InF₃ in R3̄c, biaxial ε_∥ = -1.5%, (0001) plane; PET-OMat-S (machine-learned potential); volume: 15.8 Å3/atom [measured: unstrained InF3 (R-3c): volume = 15.19 Å³/atom (diffraction)]